Calculated properties

1. NiO (P63mc, no. 186), at the lattice parameters of ZnO: PBE+U net magnetic moment μ 1.00 μB per atom
2. HfTi3Si2Ge2 (Pmmm, no. 47): r2SCAN cell volume per atom 16.0 Å3/atom
3. Ga2AlN3 (P3m1, no. 156), at a pressure of 6 GPa: HSE06@PBE computed lowest direct band-gap energy E_dir 3.922 eV; vs measured: Ga2AlN3 (alloy, P63mc): band gap 4.09 eV (film, photoluminescence peak)
4. TaNi3 (Pmmn): r2SCAN E_f -0.33 eV per atom
5. ScTaPd2Si2 (R3m): PET-OMat-S (machine-learned potential) (remark: without LO-TO splitting) highest Γ-point phonon frequency 302 cm⁻¹
6. K4GaTaCl12 (R-3m, no. 166): PBEsol m_h* (harmonic average over directions) 2.118 mₑ
7. HfSnTe4 (P-3m1): PBE+D3(BJ) cell volume per atom 30.2 Å3/atom
8. MgCd2Zn3O6 (C222, no. 21), +1% biaxial strain in (010), no Poisson relaxation: PBEsol+D3 computed E_gap 0.56 eV
9. Sn3Ge3Si4 (Imm2, no. 44), under uniaxial strain of +1.5% in the [010] direction, other dimensions fixed: PBE mean distance to the closest neighbouring atom 2.520 angstrom, shortest Sn–neighbor distance in the first coordination shell 2.605 angstrom, longest Sn bond length in the first coordination shell 2.815 angstrom
10. InOF (Fddd, no. 70), under biaxial strain of +0.75% in the (010) plane: HSE06@PBE computed lowest direct band-gap energy E_dir 2.772 eV
11. InGaSe2 (P63mc): PBE+D3(BJ) lowest Γ-point phonon frequency excluding acoustic modes (imaginary reported as negative) 17.74 cm⁻¹
12. Al2InGa3As6 (P31m, no. 157): PBEsol CBM effective mass 0.04 mₑ
13. B6O (R-3m, no. 166), -4.5% uniaxial deformation along [0001]: SCAN CBM effective mass 0.34 mₑ
14. SnSi9 (I-4m2, no. 119): PBE cell volume per atom 21.8 Å3/atom
15. PtSSe, 2D slab, isotropic in-plane strain of -0.8%: PBEsol strain-induced change in total energy 1.793 meV atom⁻¹, average in-plane stress (tensile positive) -0.824 N/m
16. TaNbO5 (Pm, no. 6): r2SCAN computed E_gap 2.16 eV
17. PbSnSeTe (P4/mmm, no. 123), under biaxial strain of +2.4% in the (001) plane: PET-OMat-S (machine-learned potential) cell volume per atom 33.2 Å3/atom
18. HfNbN2 (P-3m1, no. 164), at the lattice parameters of HfZrN2: r2SCAN mean distance to the closest neighbouring atom 2.263 angstrom, ⟨d⟩ from the Nb site to its 6 NNs 2.275 angstrom
19. Al2PAs (R3m, no. 160): revPBE CBM effective mass 0.33 mₑ
20. In3P2As (Imm2, no. 44): PBEsol+D3 v_L (polycrystal) 4.513 km/s, speed of sound (shear waves, polycrystal) 2.400 km/s, Θ_D (elastic) 268.5 K
21. orthorhombic ZnGeN2 (Pna21), +3% uniaxial strain along [010], other dimensions held: PBE m_h* (harmonic average over directions) 0.417 mₑ, strain-induced change in total energy 8.870 meV atom⁻¹, σ (uniaxial, tension positive) 8.054 GPa
22. Zn2PCl (P3m1), +2% biaxial strain in the (0001) plane: PBEsol+D3(BJ) cell volume per atom 21.1 Å3/atom
23. W3GeSi5 (Cm, no. 8): SevenNet-l3i5 (machine-learned potential) (remark: without LO-TO splitting) highest Γ-point phonon frequency 466 cm⁻¹
24. cristobalite-like BPO4, -1.5% uniaxial deformation along [110]: r2SCAN computed lowest direct band-gap energy E_dir 8.539 eV
25. B20 MnSi (P213, no. 198): r2SCAN density of states N(E) averaged over approximately E_F ± 0.2 eV 0.391 states/eV per atom, spin polarization near E_F -5.00 %, largest on-site spin moment 2.156 Bohr magnetons; vs measured: ordered moment 0.4 μB (B20, for Mn, approximate, low-temperature helical phase)
26. Ta3Co5C2 (P4/mbm): PBE largest on-site spin moment 0.710 Bohr magnetons
27. MgGe3O4 (Amm2): revPBE (remark: doubtful: it includes the strain energy of another functional's geometry) E_f -1.34 eV per atom
28. cubic K2ReBr6, under biaxial strain of +1% in the (111) plane: optB86b-vdW (remark: not the ground state) net magnetic moment μ 0.33 μB per atom
29. EuRh2As2 (I4/mmm, no. 139): PW91 (remark: doubtful) density of states N(E) averaged over approximately E_F ± 0.2 eV 0.878 states/eV per atom, spin polarization near E_F 27.71 %
30. MoZrCrN3 (P3m1): PBE (remark: not the ground state) density of states N(E) averaged over approximately E_F ± 0.4 eV 0.480 states/eV per atom, largest on-site spin moment 2.096 Bohr magnetons
31. GeS, 2D slab: PBE (remark: doubtful: it relaxed to a cell whose proportions differ from the given one's by over 8%) ionisation energy 5.07 eV
32. KLaZr2O6 (Imm2): HSE06@PBE computed E_gap 5.66 eV